[HSE06] LuZnF5 (I-4m2): cell volume per atom = 17.4 A^3/atom
[r2SCAN] Hf2Ni9Be8 (R-3m): cell volume per atom = 10.5 A^3/atom
[r²SCAN+rVV10] Cr3TeBr7 (P3m1): cell volume per atom = 26.6 A^3/atom
[r2SCAN] CsRbBi2O4 (C2): cell volume per atom = 23.1 A^3/atom
[r2SCAN] α-ThSi2-type lanthanum digermanide: cell volume per atom = 24.1 A^3/atom
[PBE] Rb3BiO4 (P2/c): cell volume per atom = 20.4 A^3/atom
[HSE06+D3] tungsten disulphide (WS2) (P63/mmc): cell volume per atom = 16.8 A^3/atom; vs experiment: volume 17.68 Å³/atom (diffraction)
[r2SCAN] LiCoF4 (P21/c): cell volume per atom = 10.6 A^3/atom; vs experiment: volume 10.65 Å³/atom (diffraction)
[r²SCAN+U] MnTiO2F4 (P1): cell volume per atom = 11.7 A^3/atom
[r2SCAN] MgSn2F6 (Pa-3): cell volume per atom = 18.0 A^3/atom
[r2SCAN] NaAu4In4 (I4/m): cell volume per atom = 25.8 A^3/atom
[r2SCAN] AgRhF6 (P-1): cell volume per atom = 13.5 A^3/atom
[r2SCAN] ZrMnCoPt (F-43m): cell volume per atom = 15.9 A^3/atom
[r2SCAN] NbO2I (Pnma): cell volume per atom = 20.0 A^3/atom
[r²SCAN+rVV10] CrVO3 (R-3): cell volume per atom = 9.7 A^3/atom
[r²SCANh] Na2PdH3 (Immm): cell volume per atom = 14.4 A^3/atom